Relaxed structures from a DFT study of interstitial Pt in InP (F-43m)

They can include metastable forms and reference structures, such as a clean host or a free molecule. Learned potentials proposed many of the starting structures, and made any amorphous part.

A periodic cell (In27P27Pt), relaxed in r2SCAN+rVV10 with forces of up to 0.19 eV/Å left:
55
Lattice="-8.8286 0 8.8286 0 8.8286 8.8286 -8.8286 8.8286 0" pbc="T T T"
In -2.928 0.026 2.932
In -8.825 5.923 2.921
In -2.922 5.874 3.021
P -4.425 4.383 4.397
P -7.338 7.376 4.393
P -10.276 10.294 4.42
In -5.847 5.918 5.833
In -2.937 2.94 5.867
In -8.752 8.878 5.894
P -10.389 7.476 7.22
P -7.335 4.411 7.257
P -4.395 7.381 7.325
P -13.323 10.347 7.294
P -10.307 13.254 7.331
P -7.322 10.341 7.373
In -8.643 5.944 8.717
In -8.817 0.029 8.801
In -11.737 2.98 8.823
In -5.919 2.984 8.805
In -2.934 5.916 8.804
In -5.826 8.874 8.814
In -11.868 9 8.816
In -8.84 11.805 8.813
Pt -11.148 6.43 9.218
P -10.261 4.397 10.301
P -13.285 7.352 10.297
P -7.306 7.41 10.266
P -16.181 10.318 10.287
P -4.381 10.33 10.288
P -10.322 10.355 10.28
P -13.253 13.268 10.259
P -7.369 13.261 10.281
P -10.29 16.213 10.273
In -5.884 5.915 11.735
In -8.872 8.826 11.694
In -5.901 11.778 11.728
In -14.696 8.877 11.769
In -17.632 11.78 11.794
In -11.782 11.825 11.752
P -10.285 7.38 13.245
P -13.224 10.33 13.234
P -7.395 10.301 13.174
P -16.165 13.267 13.227
P -10.31 13.282 13.209
P -13.267 16.217 13.197
In -8.853 11.785 14.647
In -8.823 5.898 14.698
In -5.931 8.84 14.655
In -11.749 8.864 14.699
In -14.696 11.808 14.705
In -11.796 14.753 14.662
P -10.284 10.328 16.165
P -13.228 13.263 16.169
P -16.19 16.195 16.162
In -14.729 14.727 17.631

A periodic cell (In27P27Pt, charge +3, net moment 1 μB), relaxed in HSE06 with forces of up to 0.11 eV/Å left:
55
Lattice="-8.8286 0 8.8286 0 8.8286 8.8286 -8.8286 8.8286 0" pbc="T T T"
In -2.902 2.908 0.045
In -5.817 5.823 0.085
In -2.905 0.088 2.9
In -5.872 2.973 2.94
In -2.975 5.857 2.944
In -8.797 5.883 2.978
In -5.873 8.795 2.979
P -4.414 4.398 4.432
P -7.337 7.336 4.437
P -10.269 10.288 4.461
In -5.906 0.258 5.867
In -2.956 2.939 5.877
In -8.837 2.974 5.903
In -5.879 5.871 5.897
In -0.268 5.923 5.915
In -8.796 8.795 5.902
In -2.971 8.817 5.907
In -11.691 5.823 5.962
In -5.797 11.676 5.978
P -7.345 4.398 7.362
P -4.408 7.327 7.366
P -10.28 7.354 7.375
P -13.198 10.285 7.41
P -7.358 10.271 7.376
P -10.312 13.171 7.412
In -5.9 2.941 8.822
In -8.831 5.857 8.802
In -2.944 5.893 8.832
In -5.867 8.816 8.803
In -8.873 0.087 8.869
In -11.738 8.791 8.867
In -8.785 11.74 8.867
P -7.404 7.385 10.24
P -10.29 4.42 10.315
P -13.231 7.353 10.322
P -16.144 10.288 10.335
P -10.294 10.292 10.31
P -4.44 10.287 10.304
P -13.194 13.172 10.295
P -7.361 13.235 10.32
P -10.286 16.149 10.318
In -5.857 5.929 11.511
In -8.854 2.946 11.747
In -8.831 8.819 11.773
In -11.737 11.741 11.819
P -10.364 7.384 13.199
P -13.229 10.272 13.244
P -7.408 10.353 13.197
P -10.284 13.237 13.243
P -13.226 16.086 13.319
P -16.077 13.209 13.359
Pt -15.236 15.204 14.201
P -10.299 10.285 16.164
P -13.196 13.197 16.238
P -16.119 16.084 16.207

A periodic cell (In27P27Pt, charge +1, net moment 1 μB), relaxed in HSE06:
55
Lattice="-8.8286 0 8.8286 0 8.8286 8.8286 -8.8286 8.8286 0" pbc="T T T"
In -0.005 0.009 0.007
In -5.904 5.907 0.027
In -2.878 0.016 2.868
In -8.794 5.878 2.94
In -5.895 8.799 2.938
In -5.874 2.942 2.95
In -2.947 5.889 2.952
P -4.412 4.412 4.418
P -7.359 7.347 4.428
P -10.287 10.302 4.409
In -11.563 5.947 5.842
In -5.89 0.012 5.897
In -8.797 2.92 5.897
In -2.945 2.943 5.876
In -5.885 5.88 5.889
In -0.023 5.909 5.908
In -8.839 8.822 5.876
In -2.936 8.802 5.9
In -5.924 11.545 5.9
P -13.234 10.295 7.348
P -10.304 13.229 7.349
P -7.356 4.41 7.362
P -4.424 7.348 7.365
P -10.287 7.393 7.419
P -7.418 10.257 7.423
In -11.734 2.943 8.816
In -5.892 2.921 8.799
In -8.823 5.873 8.83
In -2.937 5.879 8.797
In -5.877 8.819 8.842
In -11.796 8.865 8.867
In -8.863 11.8 8.865
P -13.23 13.211 10.247
P -10.303 4.422 10.302
P -13.239 7.349 10.308
P -7.413 7.394 10.296
P -16.169 10.286 10.297
P -10.331 10.332 10.335
P -4.411 10.303 10.288
P -7.344 13.227 10.308
P -10.282 16.14 10.287
In -5.847 5.939 11.575
In -8.812 2.945 11.722
In -8.865 8.866 11.8
In -11.816 11.806 11.817
P -10.304 7.351 13.246
P -13.232 10.231 13.235
P -7.342 10.293 13.241
P -10.239 13.208 13.232
P -13.233 16.213 13.25
P -16.209 13.236 13.299
Pt -14.167 14.143 14.179
P -10.296 10.288 16.178
P -13.293 13.241 16.205
P -16.198 16.2 16.205

A periodic cell (In27P27Pt), relaxed in HSE06:
55
Lattice="-8.8286 0 8.8286 0 8.8286 8.8286 -8.8286 8.8286 0" pbc="T T T"
In -5.874 2.932 2.944
In -8.798 5.879 2.935
In -2.937 5.88 2.942
In -5.885 8.805 2.939
P -4.411 4.408 4.416
P -7.359 7.353 4.426
P -10.299 10.285 4.407
In -8.807 2.931 5.89
In -11.601 5.918 5.917
In -5.884 5.883 5.887
In -8.833 8.836 5.883
In -2.936 8.809 5.89
In -5.919 11.607 5.915
In -11.768 11.762 5.877
P -13.243 10.295 7.35
P -10.299 13.235 7.342
P -7.36 4.418 7.364
P -10.277 7.409 7.417
P -4.422 7.355 7.364
P -7.41 10.283 7.413
In -5.887 2.932 8.808
In -14.699 5.878 8.829
In -8.837 5.877 8.84
In -2.932 5.881 8.802
In -5.879 8.841 8.836
In -11.791 8.868 8.868
In -8.868 11.8 8.869
P -10.296 4.396 10.305
P -13.238 7.346 10.306
P -7.415 7.414 10.277
P -16.167 10.278 10.291
P -10.347 10.348 10.349
P -4.399 10.284 10.307
P -13.243 13.24 10.251
P -7.338 13.232 10.304
P -10.279 16.154 10.285
In -5.916 5.923 11.601
In -17.646 11.741 11.747
In -11.737 17.631 11.742
In -8.867 8.87 11.792
In -11.834 11.837 11.833
P -10.303 7.349 13.244
P -13.242 10.25 13.245
P -7.347 10.295 13.248
P -16.221 13.244 13.218
P -10.248 13.237 13.244
P -13.234 16.212 13.233
Pt -14.158 14.142 14.162
In -8.827 5.883 14.702
In -14.707 17.65 14.708
P -10.286 10.28 16.176
P -13.22 13.236 16.224
P -16.184 16.177 16.19
In -17.645 17.646 17.65
In -11.745 11.744 17.653

A periodic cell (In27P27Pt, charge +4), relaxed in HSE06:
55
Lattice="-8.8286 0 8.8286 0 8.8286 8.8286 -8.8286 8.8286 0" pbc="T T T"
In -0.088 0.091 0.062
In -2.885 2.881 0.061
In -5.786 5.803 0.109
In -2.886 0.092 2.858
In -0.074 2.91 2.873
In -5.873 2.977 2.943
In -2.985 5.861 2.944
In -8.787 5.876 2.987
In -5.875 8.792 2.988
P -4.416 4.402 4.431
P -7.338 7.337 4.438
P -10.278 10.28 4.471
In -5.905 0.314 5.867
In -8.832 2.978 5.902
In -2.958 2.951 5.873
In -5.88 5.873 5.896
In -0.311 5.899 5.86
In -8.786 8.792 5.904
In -2.976 8.814 5.904
In -11.669 5.801 5.992
In -5.768 11.663 6.008
P -7.346 4.403 7.36
P -4.412 7.33 7.362
P -10.281 7.364 7.374
P -13.183 10.297 7.423
P -7.357 10.277 7.375
P -10.305 13.178 7.413
In -5.904 2.952 8.819
In -8.831 5.862 8.791
In -2.956 5.895 8.819
In -5.87 8.813 8.798
In -11.729 8.792 8.873
In -8.779 11.742 8.867
P -7.422 7.398 10.235
P -10.294 4.437 10.309
P -13.229 7.366 10.323
P -16.137 10.281 10.327
P -10.3 10.31 10.309
P -4.452 10.28 10.309
P -13.191 13.18 10.299
P -7.358 13.237 10.318
P -10.288 16.125 10.318
In -5.911 5.902 11.468
In -8.839 8.835 11.763
In -11.74 11.746 11.828
P -10.369 7.399 13.179
P -13.231 10.274 13.245
P -7.416 10.36 13.187
P -10.284 13.241 13.245
P -16.036 13.236 13.4
P -13.254 16.055 13.37
Pt -15.214 15.214 14.224
P -10.293 10.28 16.15
P -16.067 16.055 16.18
P -13.171 13.18 16.265

A periodic cell (In27P27Pt, charge +2, net moment 2 μB), relaxed in HSE06 with forces of up to 0.14 eV/Å left:
55
Lattice="-8.8286 0 8.8286 0 8.8286 8.8286 -8.8286 8.8286 0" pbc="T T T"
In -0.054 0.061 0.03
In -2.928 2.922 0.043
In -5.846 5.857 0.075
In -2.939 0.06 2.912
In -0.042 2.952 2.924
In -5.887 2.98 2.955
In -8.822 5.894 2.981
In -2.979 5.875 2.956
In -5.891 8.818 2.981
P -4.419 4.409 4.446
P -7.356 7.351 4.443
P -10.296 10.294 4.452
In -5.891 0.24 5.903
In -8.845 2.978 5.913
In -2.949 2.951 5.895
In -5.893 5.885 5.907
In -0.227 5.895 5.902
In -8.82 8.818 5.908
In -2.976 8.824 5.915
In -11.726 5.855 5.956
In -5.837 11.709 5.963
P -7.353 4.407 7.379
P -4.417 7.337 7.38
P -10.295 7.365 7.385
P -13.191 10.311 7.433
P -7.367 10.283 7.384
P -10.309 13.193 7.424
In -5.901 2.949 8.846
In -8.841 5.875 8.817
In -5.883 8.826 8.821
In -11.778 14.723 8.846
In -11.741 8.808 8.887
In -8.797 11.749 8.88
P -10.309 4.43 10.316
P -13.243 7.366 10.333
P -7.4 7.381 10.265
P -16.172 10.293 10.329
P -10.288 10.296 10.34
P -4.449 10.301 10.313
P -13.2 13.192 10.313
P -7.368 13.251 10.33
P -10.302 16.168 10.324
In -5.891 5.895 11.565
In -8.819 8.818 11.805
In -11.749 11.749 11.83
P -10.359 7.382 13.225
P -7.398 10.357 13.229
P -13.243 10.283 13.262
P -16.124 13.202 13.328
P -10.3 13.249 13.262
P -13.215 16.147 13.316
Pt -15.238 15.235 14.214
P -10.314 10.299 16.178
P -13.22 13.218 16.238
P -16.137 16.148 16.237

A periodic cell (In27P27Pt, charge +2), relaxed in HSE06 with forces of up to 0.18 eV/Å left:
55
Lattice="-8.8286 0 8.8286 0 8.8286 8.8286 -8.8286 8.8286 0" pbc="T T T"
In -2.916 2.938 0.05
In -5.861 5.837 0.069
In -2.917 0.125 2.947
In -5.888 2.976 2.953
In -8.821 5.901 2.978
In -2.972 5.873 2.961
In -5.882 8.809 2.979
P -4.425 4.407 4.443
P -7.352 7.353 4.445
P -10.265 10.325 4.468
In -5.911 0.202 5.863
In -2.979 2.933 5.894
In -8.843 2.974 5.909
In -11.73 5.839 5.939
In -5.887 5.887 5.909
In -8.819 8.809 5.914
In -2.98 8.841 5.915
In -0.271 5.967 6.023
In -5.833 11.715 5.967
P -7.355 4.408 7.371
P -10.297 7.346 7.376
P -4.415 7.345 7.382
P -13.229 10.265 7.403
P -7.37 10.292 7.38
P -10.347 13.16 7.43
In -5.905 2.936 8.821
In -8.834 5.873 8.826
In -5.882 8.84 8.816
In -8.835 0.118 8.87
In -11.759 8.786 8.868
In -8.809 11.739 8.885
In -11.774 14.734 8.857
P -10.292 4.428 10.333
P -13.252 7.345 10.328
P -7.384 7.385 10.259
P -10.301 10.269 10.328
P -4.441 10.307 10.315
P -13.204 13.163 10.288
P -7.378 13.241 10.333
P -10.295 16.193 10.327
P -16.157 10.322 10.359
In -5.766 5.984 11.534
In -8.829 2.982 11.787
In -8.828 8.8 11.799
In -11.743 11.742 11.82
P -10.369 7.384 13.241
P -7.406 10.345 13.217
P -13.248 10.293 13.258
P -16.118 13.238 13.35
P -10.293 13.243 13.251
P -13.221 16.097 13.265
Pt -15.282 15.192 14.184
P -10.308 10.305 16.186
P -13.214 13.214 16.241
P -16.199 16.088 16.236

A periodic cell (In27P27Pt, charge +3, net moment 1 μB), relaxed in DD-RSH-CAM:
55
Lattice="-8.8286 0 8.8286 0 8.8286 8.8286 -8.8286 8.8286 0" pbc="T T T"
In -2.901 2.906 0.046
In -5.82 5.827 0.08
In -2.908 0.084 2.904
In -5.873 2.973 2.94
In -2.975 5.857 2.943
In -8.798 5.885 2.978
In -5.874 8.795 2.978
P -4.414 4.397 4.432
P -7.337 7.336 4.438
P -10.269 10.288 4.46
In -5.904 0.255 5.869
In -2.955 2.938 5.878
In -8.838 2.974 5.903
In -5.878 5.871 5.898
In -0.262 5.921 5.914
In -8.796 8.795 5.901
In -2.971 8.816 5.906
In -11.696 5.827 5.959
In -5.801 11.681 5.975
P -7.345 4.397 7.362
P -4.407 7.326 7.366
P -10.281 7.354 7.374
P -13.195 10.286 7.413
P -7.358 10.272 7.374
P -10.312 13.17 7.413
In -5.9 2.94 8.823
In -8.832 5.857 8.802
In -2.944 5.891 8.833
In -5.867 8.816 8.803
In -8.87 0.083 8.867
In -11.737 8.79 8.868
In -8.784 11.74 8.867
P -7.404 7.383 10.241
P -10.289 4.418 10.316
P -13.232 7.353 10.322
P -16.145 10.287 10.335
P -10.293 10.292 10.311
P -4.44 10.285 10.305
P -13.193 13.171 10.295
P -7.361 13.238 10.319
P -10.286 16.15 10.318
In -5.858 5.926 11.516
In -8.85 2.948 11.75
In -8.83 8.818 11.774
In -11.737 11.741 11.82
P -10.364 7.382 13.198
P -13.23 10.273 13.244
P -7.407 10.353 13.197
P -10.285 13.239 13.243
P -13.228 16.093 13.316
P -16.082 13.211 13.354
Pt -15.232 15.202 14.205
P -10.298 10.284 16.164
P -13.195 13.197 16.238
P -16.122 16.091 16.205

A periodic cell (In27P27Pt, charge +2), relaxed in DD-RSH-CAM with forces of up to 0.16 eV/Å left:
55
Lattice="-8.8286 0 8.8286 0 8.8286 8.8286 -8.8286 8.8286 0" pbc="T T T"
In -2.926 2.939 0.041
In -5.863 5.851 0.066
In -2.922 0.113 2.941
In -5.887 2.974 2.952
In -8.821 5.9 2.978
In -2.978 5.872 2.957
In -5.888 8.809 2.978
P -4.423 4.405 4.442
P -7.352 7.348 4.446
P -10.269 10.317 4.466
In -5.904 0.205 5.882
In -2.969 2.938 5.895
In -8.848 2.974 5.909
In -11.733 5.852 5.94
In -5.888 5.88 5.907
In -8.818 8.808 5.912
In -2.982 8.83 5.914
In -0.253 5.968 6.008
In -5.834 11.703 5.967
P -7.357 4.406 7.371
P -4.412 7.332 7.382
P -10.297 7.355 7.38
P -13.216 10.283 7.415
P -7.37 10.283 7.385
P -10.33 13.165 7.427
In -5.905 2.942 8.829
In -8.838 5.872 8.82
In -5.879 8.828 8.816
In -8.847 0.11 8.867
In -11.752 8.798 8.876
In -8.802 11.741 8.887
In -11.77 14.724 8.858
P -10.301 4.429 10.324
P -13.25 7.354 10.328
P -7.391 7.381 10.259
P -10.293 10.277 10.336
P -4.443 10.304 10.309
P -13.204 13.168 10.3
P -7.373 13.246 10.333
P -10.296 16.19 10.326
P -16.161 10.316 10.354
In -5.782 5.98 11.548
In -8.843 2.979 11.776
In -8.823 8.803 11.804
In -11.742 11.743 11.826
P -10.369 7.38 13.234
P -7.402 10.347 13.224
P -13.246 10.285 13.255
P -16.123 13.209 13.339
P -10.296 13.249 13.254
P -13.223 16.137 13.289
Pt -15.281 15.16 14.177
P -10.317 10.302 16.181
P -13.224 13.221 16.233
P -16.173 16.131 16.231

A periodic cell (In27P27Pt, charge +1, net moment 1 μB), relaxed in DD-RSH-CAM:
55
Lattice="-8.8286 0 8.8286 0 8.8286 8.8286 -8.8286 8.8286 0" pbc="T T T"
In -0.005 0.009 0.007
In -5.904 5.907 0.027
In -2.878 0.016 2.868
In -8.794 5.878 2.94
In -5.895 8.799 2.938
In -5.874 2.942 2.95
In -2.947 5.889 2.952
P -4.412 4.412 4.418
P -7.359 7.347 4.428
P -10.287 10.302 4.409
In -11.563 5.947 5.842
In -5.89 0.012 5.897
In -8.797 2.92 5.897
In -2.945 2.943 5.876
In -5.885 5.88 5.889
In -0.023 5.909 5.908
In -8.839 8.822 5.876
In -2.936 8.802 5.9
In -5.924 11.545 5.9
P -13.234 10.295 7.348
P -10.304 13.229 7.349
P -7.356 4.41 7.362
P -4.424 7.348 7.365
P -10.287 7.393 7.419
P -7.418 10.257 7.423
In -11.734 2.943 8.816
In -5.892 2.921 8.799
In -8.823 5.873 8.83
In -2.937 5.879 8.797
In -5.877 8.819 8.842
In -11.796 8.865 8.867
In -8.863 11.8 8.865
P -13.23 13.211 10.247
P -10.303 4.422 10.302
P -13.239 7.349 10.308
P -7.413 7.394 10.296
P -16.169 10.286 10.297
P -10.331 10.332 10.335
P -4.411 10.303 10.288
P -7.344 13.227 10.308
P -10.282 16.14 10.287
In -5.847 5.939 11.575
In -8.812 2.945 11.722
In -8.865 8.866 11.8
In -11.816 11.806 11.817
P -10.304 7.351 13.246
P -13.232 10.231 13.235
P -7.342 10.293 13.241
P -10.239 13.208 13.232
P -13.233 16.213 13.25
P -16.209 13.236 13.299
Pt -14.167 14.143 14.179
P -10.296 10.288 16.178
P -13.293 13.241 16.205
P -16.198 16.2 16.205

A periodic cell (In27P27Pt), relaxed in DD-RSH-CAM with forces of up to 0.13 eV/Å left:
55
Lattice="-8.8286 0 8.8286 0 8.8286 8.8286 -8.8286 8.8286 0" pbc="T T T"
In -5.874 2.932 2.944
In -8.798 5.879 2.935
In -2.937 5.88 2.942
In -5.885 8.805 2.939
P -4.411 4.408 4.416
P -7.359 7.353 4.426
P -10.299 10.285 4.407
In -8.807 2.931 5.89
In -11.601 5.918 5.917
In -5.884 5.883 5.887
In -8.833 8.836 5.883
In -2.936 8.809 5.89
In -5.919 11.607 5.915
In -11.768 11.762 5.877
P -13.243 10.295 7.35
P -10.299 13.235 7.342
P -7.36 4.418 7.364
P -10.277 7.409 7.417
P -4.422 7.355 7.364
P -7.41 10.283 7.413
In -5.887 2.932 8.808
In -14.699 5.878 8.829
In -8.837 5.877 8.84
In -2.932 5.881 8.802
In -5.879 8.841 8.836
In -11.791 8.868 8.868
In -8.868 11.8 8.869
P -10.296 4.396 10.305
P -13.238 7.346 10.306
P -7.415 7.414 10.277
P -16.167 10.278 10.291
P -10.347 10.348 10.349
P -4.399 10.284 10.307
P -13.243 13.24 10.251
P -7.338 13.232 10.304
P -10.279 16.154 10.285
In -5.916 5.923 11.601
In -17.646 11.741 11.747
In -11.737 17.631 11.742
In -8.867 8.87 11.792
In -11.834 11.837 11.833
P -10.303 7.349 13.244
P -13.242 10.25 13.245
P -7.347 10.295 13.248
P -16.221 13.244 13.218
P -10.248 13.237 13.244
P -13.234 16.212 13.233
Pt -14.158 14.142 14.162
In -8.827 5.883 14.702
In -14.707 17.65 14.708
P -10.286 10.28 16.176
P -13.22 13.236 16.224
P -16.184 16.177 16.19
In -17.645 17.646 17.65
In -11.745 11.744 17.653

A periodic cell (In27P27Pt, charge +4), relaxed in DD-RSH-CAM with forces of up to 0.14 eV/Å left:
55
Lattice="-8.8286 0 8.8286 0 8.8286 8.8286 -8.8286 8.8286 0" pbc="T T T"
In -0.071 0.073 0.045
In -2.892 2.889 0.056
In -5.797 5.817 0.101
In -2.901 0.07 2.873
In -0.052 2.924 2.892
In -5.87 2.981 2.94
In -2.985 5.857 2.943
In -8.79 5.882 2.986
In -5.874 8.795 2.99
P -4.415 4.4 4.433
P -7.334 7.334 4.439
P -10.277 10.276 4.467
In -5.906 0.296 5.864
In -2.955 2.947 5.872
In -8.837 2.981 5.904
In -5.879 5.872 5.897
In -0.291 5.897 5.859
In -8.784 8.794 5.899
In -2.975 8.812 5.91
In -11.672 5.82 5.981
In -5.778 11.666 5.999
P -7.344 4.401 7.36
P -4.411 7.325 7.364
P -10.277 7.369 7.377
P -13.186 10.297 7.423
P -7.358 10.269 7.378
P -10.303 13.178 7.413
In -5.906 2.95 8.823
In -8.834 5.856 8.793
In -2.954 5.891 8.824
In -5.865 8.812 8.801
In -11.731 8.797 8.873
In -8.777 11.746 8.864
P -7.423 7.395 10.233
P -10.293 4.428 10.312
P -13.228 7.366 10.324
P -16.139 10.275 10.328
P -10.297 10.31 10.306
P -4.447 10.28 10.31
P -13.194 13.179 10.304
P -7.361 13.24 10.318
P -10.285 16.127 10.317
In -5.913 5.905 11.489
In -8.839 8.835 11.765
In -11.74 11.747 11.826
P -10.37 7.394 13.179
P -13.226 10.272 13.246
P -7.416 10.365 13.187
P -10.287 13.242 13.243
P -16.049 13.222 13.388
P -13.244 16.073 13.355
Pt -15.215 15.216 14.226
P -10.295 10.28 16.155
P -16.084 16.072 16.191
P -13.179 13.191 16.25

A periodic cell (In27P27Pt, charge +2, net moment 2 μB), relaxed in DD-RSH-CAM with forces of up to 0.12 eV/Å left:
55
Lattice="-8.8286 0 8.8286 0 8.8286 8.8286 -8.8286 8.8286 0" pbc="T T T"
In -0.054 0.061 0.03
In -2.928 2.922 0.043
In -5.846 5.857 0.075
In -2.939 0.06 2.912
In -0.042 2.952 2.924
In -5.887 2.98 2.955
In -8.822 5.894 2.981
In -2.979 5.875 2.956
In -5.891 8.818 2.981
P -4.419 4.409 4.446
P -7.356 7.351 4.443
P -10.296 10.294 4.452
In -5.891 0.24 5.903
In -8.845 2.978 5.913
In -2.949 2.951 5.895
In -5.893 5.885 5.907
In -0.227 5.895 5.902
In -8.82 8.818 5.908
In -2.976 8.824 5.915
In -11.726 5.855 5.956
In -5.837 11.709 5.963
P -7.353 4.407 7.379
P -4.417 7.337 7.38
P -10.295 7.365 7.385
P -13.191 10.311 7.433
P -7.367 10.283 7.384
P -10.309 13.193 7.424
In -5.901 2.949 8.846
In -8.841 5.875 8.817
In -5.883 8.826 8.821
In -11.778 14.723 8.846
In -11.741 8.808 8.887
In -8.797 11.749 8.88
P -10.309 4.43 10.316
P -13.243 7.366 10.333
P -7.4 7.381 10.265
P -16.172 10.293 10.329
P -10.288 10.296 10.34
P -4.449 10.301 10.313
P -13.2 13.192 10.313
P -7.368 13.251 10.33
P -10.302 16.168 10.324
In -5.891 5.895 11.565
In -8.819 8.818 11.805
In -11.749 11.749 11.83
P -10.359 7.382 13.225
P -7.398 10.357 13.229
P -13.243 10.283 13.262
P -16.124 13.202 13.328
P -10.3 13.249 13.262
P -13.215 16.147 13.316
Pt -15.238 15.235 14.214
P -10.314 10.299 16.178
P -13.22 13.218 16.238
P -16.137 16.148 16.237

A periodic cell (In27P27Pt, charge +2), relaxed in DD-RSH-CAM with forces of up to 0.22 eV/Å left:
55
Lattice="-8.8286 0 8.8286 0 8.8286 8.8286 -8.8286 8.8286 0" pbc="T T T"
In -2.922 2.938 0.045
In -5.856 5.846 0.073
In -2.931 0.11 2.944
In -5.884 2.978 2.954
In -8.82 5.9 2.979
In -2.971 5.874 2.958
In -5.885 8.811 2.98
P -4.422 4.409 4.443
P -7.353 7.351 4.445
P -10.275 10.313 4.463
In -5.903 0.213 5.88
In -2.971 2.936 5.893
In -8.843 2.976 5.913
In -11.725 5.846 5.945
In -5.889 5.884 5.908
In -8.819 8.812 5.912
In -2.981 8.835 5.913
In -0.251 5.94 5.984
In -5.842 11.72 5.957
P -7.355 4.409 7.375
P -4.416 7.342 7.38
P -10.294 7.355 7.381
P -13.216 10.278 7.415
P -7.371 10.292 7.379
P -10.338 13.164 7.428
In -5.906 2.939 8.828
In -8.838 5.873 8.826
In -5.884 8.835 8.815
In -8.844 0.106 8.862
In -11.749 8.796 8.878
In -8.804 11.744 8.884
In -11.777 14.729 8.852
P -10.297 4.425 10.33
P -13.247 7.354 10.331
P -7.389 7.384 10.26
P -16.161 10.31 10.35
P -10.291 10.279 10.336
P -4.445 10.305 10.311
P -13.203 13.165 10.293
P -7.374 13.245 10.334
P -10.299 16.187 10.325
In -5.806 5.951 11.55
In -8.839 2.966 11.779
In -8.823 8.804 11.803
In -11.743 11.745 11.824
P -10.367 7.384 13.236
P -7.401 10.349 13.223
P -13.248 10.293 13.257
P -16.134 13.233 13.328
P -10.292 13.246 13.254
P -13.221 16.109 13.282
Pt -15.26 15.202 14.203
P -10.313 10.303 16.182
P -13.221 13.217 16.235
P -16.18 16.105 16.234

A periodic cell (In27P27Pt, charge +1, atomic moments summing to 0.6 μB), relaxed in r2SCAN+rVV10 with forces of up to 0.17 eV/Å left:
55
Lattice="-8.8286 0 8.8286 0 8.8286 8.8286 -8.8286 8.8286 0" pbc="T T T"
In -5.873 5.863 0.025
In -2.927 0.081 2.886
In -5.893 2.972 2.933
In -8.829 5.898 2.943
In -2.971 5.876 2.938
In -5.885 8.817 2.946
P -4.421 4.403 4.424
P -7.358 7.352 4.415
P -10.288 10.311 4.414
In -5.85 0.187 5.848
In -2.956 2.929 5.877
In -8.846 2.97 5.889
In -11.756 5.872 5.894
In -5.891 5.886 5.884
In -0.221 5.887 5.936
In -8.831 8.822 5.876
In -2.978 8.833 5.891
In -5.87 11.741 5.908
P -10.301 7.356 7.347
P -7.374 10.29 7.348
P -7.357 4.409 7.356
P -4.419 7.34 7.364
P -13.208 10.289 7.404
P -10.335 13.168 7.414
In -8.831 0.064 8.803
In -11.768 2.946 8.829
In -5.901 2.939 8.817
In -8.848 5.878 8.801
In -2.947 5.892 8.837
In -5.894 8.837 8.794
In -11.742 8.799 8.86
In -8.805 11.736 8.864
P -7.386 7.374 10.241
P -10.311 4.423 10.296
P -13.247 7.348 10.303
P -16.175 10.298 10.309
P -10.278 10.266 10.331
P -4.448 10.312 10.279
P -13.211 13.181 10.289
P -7.37 13.245 10.307
P -10.291 16.194 10.284
In -5.825 5.938 11.567
In -8.835 2.965 11.738
In -8.802 8.788 11.806
In -11.743 11.741 11.798
P -10.361 7.37 13.228
P -13.251 10.291 13.238
P -7.388 10.346 13.22
P -10.298 13.249 13.235
P -13.199 16.171 13.232
P -16.18 13.216 13.293
Pt -15.282 15.242 14.165
P -10.32 10.304 16.163
P -13.235 13.228 16.194
P -16.193 16.13 16.221
